We ran our DFT code and PySCF (periodic CASCI) on K2LiAlF6:Cr³⁺ under a pressure of 7.5 GPa and found that its ²E energy is 1.933 eV, its ⁴A_2 → ⁴T_2 absorption energy is 2.020 eV, its ⁴T_2 Stokes shift is 0.353 eV and its Eem is 1.667 eV.
We ran r²SCAN+rVV10 on zirconium germanate (#88) and found that its density is 6.06 g/cm³, its signed distance to the hull of all other phases (positive above) is -15 meV per atom and its cohesive energy is 6.45 eV per atom.
We ran r2SCAN on RbPb2F5 (#66) and found that its density is 6.00 g/cm³ and its cohesive energy is 3.94 eV per atom.
When AlN: AlN with 1 O and 2 Si added, and 2 Al removed, in charge state −2, structure 33f1de is calculated with r2SCAN, the net change in energy since the start is -2.48 eV.
When L21 Co2HfSi is calculated with r2SCAN, the volume is 13 Å³ per atom.
When the La–GaAs(110) junction with 2 ML of ZnSe inserted at the interface is calculated with our DFT code (LDA), the electron barrier height is 0.776 eV and the ideal work of separation is 1.08 J m⁻².
When MoSiB(010) surface (#63) is calculated with PBE, the E_vac − EF is 4.5 eV.
When ordered Mg0.5Cd0.5Te (#160) is calculated with r2SCAN, the density is 4.71 g/cm³, the signed distance to the hull of all other phases (positive above) is 2 meV per atom and the cohesive energy is 2.64 eV per atom.
When Nd3Tm4Mg13 (#99) is calculated with r2SCAN (remark: 4f levels left out), the calculated band gap is 0.0 eV.
We ran r²SCAN+rVV10 on KBi2CuTe4 (P2/m) and found that its volume is 33 Å³ per atom.
When melilite-type Sr2MgGe2O7 is calculated with PBEsol, the calculated band gap is 3.6 eV.
We ran PBEsol on NbCd3 (#221) and found that its volume is 19 Å³ per atom. As measured, it has a volume of 18.72 Å³/atom (diffraction).
We ran r2SCAN on UNi2As2 (#129) and found that its density is 10.38 g/cm³, its signed distance to the hull of all other phases (positive above) is 24 meV per atom, its cohesive energy is 4.78 eV per atom and its electronic DOS g(EF) is 0.52 per eV per atom.
When FeB-type lanthanum monosilicide is calculated with r2SCAN, the volume is 26 Å³ per atom. In experiments on LaSi (Pnma), the volume is 25.16 Å³/atom (diffraction).
When Ac2ZnTiO6 (#225) is calculated with r2SCAN, the volume is 13 Å³ per atom.
When the cation-first InAs/GaInSb2 interface with GaInSb2 under +0.25% strain is calculated with PBEsol, the barrier layer strain (absolute value) is 4.01 %.